Calculations on the calcium yttrium niobium oxide CaY6Nb6O18 (R-3) with r2SCAN meta-GGA yield a bulk modulus of 136 GPa.
With r2SCAN meta-GGA, we obtain for CaAu3Ta9Nb2O30 (R3) a formation energy of -2.75 eV per atom.
Calculations on the rubidium mercury hydride Rb2HgH4 (Fddd) with r2SCAN meta-GGA yield a formation energy of -0.14 eV per atom.
With r²SCAN+rVV10, we obtain for the scandium zirconium telluride Sc2ZrTe4 (Cmmm) a shear modulus of 35 GPa and a Young's modulus of 87 GPa.
Calculations on the copper telluride CuTe (P3m1) with r²SCAN+D4 yield a volume of 23.7 Å³ per atom. Experiment gives CuTe (Pmmn) a volume of 21.37 Å³/atom (diffraction).
With r2SCAN meta-GGA, we obtain for ZrCoAs (Pnma) a formation energy of -0.86 eV per atom.
With r²SCANh, we obtain for Mg16ReSb7N24 (Pm) a calculated band gap with spin-orbit coupling of 0.73 eV, a density of 4.58 g/cm³ and an energy above competing phases of 38 meV/atom.
Calculations on the manganese iron germanide MnFe2Ge3 (Cmmm) with r2SCAN meta-GGA yield a density of 7.23 g/cm³, an energy above competing phases of 54 meV/atom, a cohesive energy of 4.07 eV/atom and a states at Fermi level of 0.43 per eV per atom.
With r2SCAN meta-GGA, we obtain for the beryllium aluminum fluoride BeAlF5 (Pnma) a volume of 10.8 Å³ per atom.
Calculations on the calcium aluminum chromium oxide CaAlCrO4 (P-1) with HSE06 hybrid DFT yield a calculated least direct gap of 5.29 eV.
With HSE06 hybrid DFT, we obtain for the strontium lanthanum bismuth telluride Sr4LaBiTe4 (I4/m) a calculated band gap of 1.21 eV.
Calculations on the calcium thorium germanide CaTh4Ge5 (I4/m) with r2SCAN meta-GGA yield a shear modulus of 30 GPa and a Young's modulus of 80 GPa.
Calculations on the copper aluminum oxide Cu7Al2O10 (P-1) with r²SCAN+U+rVV10 (remark: the magnetic order is undecided) yield a magnetic moment of 0.05 μB per atom.
With r2SCAN meta-GGA, we obtain for the U-Pt-Ga compound UPt6Ga (P4/mmm) a formation energy of -0.64 eV per atom.
Calculations on Ac2O2S (P-3m1) with HSE06 hybrid DFT yield a calculated band gap of 4.17 eV.
With r²SCAN (on a learned potential's structures, which DFT didn't relax again where its forces were small, with any size correction from that potential's own relaxations), we obtain for rhombohedral BaTiO3 (R3m) (ion: H, by: interstitial, directions: 3) a migration barrier for interstitial H in all three directions of 0.43 eV.
With HSE06 hybrid DFT, we obtain for the magnesium nickel tantalum oxide Mg2Ni2Ta2O9 (P-3c1) (remark: the magnetic order is undecided) a magnetic moment of 0.00 μB per atom.
With r2SCAN meta-GGA, we obtain for the Ta-Ru compound TaRu7 (P-6m2) a bulk modulus of 313 GPa.
Calculations on the (101) surface of Nb-Cu-Au-In compound NbCu2Au15In2 (C2/m) with r2SCAN meta-GGA yield a surface energy of 0.98 J/m².
Calculations on the (210) surface of B2 TiTc with r2SCAN meta-GGA yield a surface energy of 2.82 J/m².
With HSE06 hybrid DFT, we obtain for the Zr-Pd compound ZrPd2 (P6222) a calculated band gap of 0.00 eV.
With r²SCAN+rVV10, we obtain for the cadmium sulfide CdS (Imm2) a formation energy of -0.68 eV per atom. Measurements on CdS (ZnS type) find a formation enthalpy of -162 kJ/mol, or -0.84 eV/atom.
With r2SCAN meta-GGA, we obtain for the molybdenum nickel boride Mo3Ni20B6 (Fm-3m) a magnetic moment of 0.00 μB per atom.
Calculations on the Ti-Ga-Sn compound Ti15Ga5Sn4 (Cmcm) with r2SCAN meta-GGA yield a largest atomic moment of 0.53 μB and a lead of parallel spins over the best other order of -8 meV per magnetic atom.
With r²SCAN+rVV10, we obtain for ZnB2O4 (R-3) (remark: no self-trapped carrier was found) an electron self-trapping energy of 0.00 eV.
Calculations on Ag23SnTcSb7O32 (C2) with r2SCAN meta-GGA yield a volume of 13.9 Å³ per atom.
Calculations on the (001) surface of SrCu2SiSe4 (I222) with r2SCAN meta-GGA yield a surface energy of 0.31 J/m².
Calculations on B on C's site in Be2C (Fm-3m) with a hydrogen-like model (on r²SCAN+rVV10's band mass) (remark: a hydrogen-like estimate) yield a dopant acceptor level above the valence-band top of 0.05 eV and a defect's deepest level, from the nearer band edge of 0.05 eV.
Calculations on a vacant oxygen site in strontium tantalum oxide SrTa2O6 (P-31m) with r²SCAN, against HSE06's band edges yield a O vacancy's donor level below the conduction-band bottom of 1.87 eV, a defect's acceptor level, above the valence-band top of 5.12 eV and a defect's deepest level, from the nearer band edge of 2.01 eV.
Calculations on the Ba-Ni-Al compound BaNi2Al9 (P6/mmm) with r2SCAN meta-GGA yield a volume of 17.8 Å³ per atom.
With r²SCAN+rVV10, we obtain for SiSe2 (P-3m1) a volume of 21.7 Å³ per atom. Experimentally, SiSe2 (Ibam) has a volume of 28.25 Å³/atom (diffraction).
Calculations on Ga3SbO6F2 (Cmmm) with G₀W₀@r²SCAN yield a calculated band gap by G0W0 of 4.25 eV.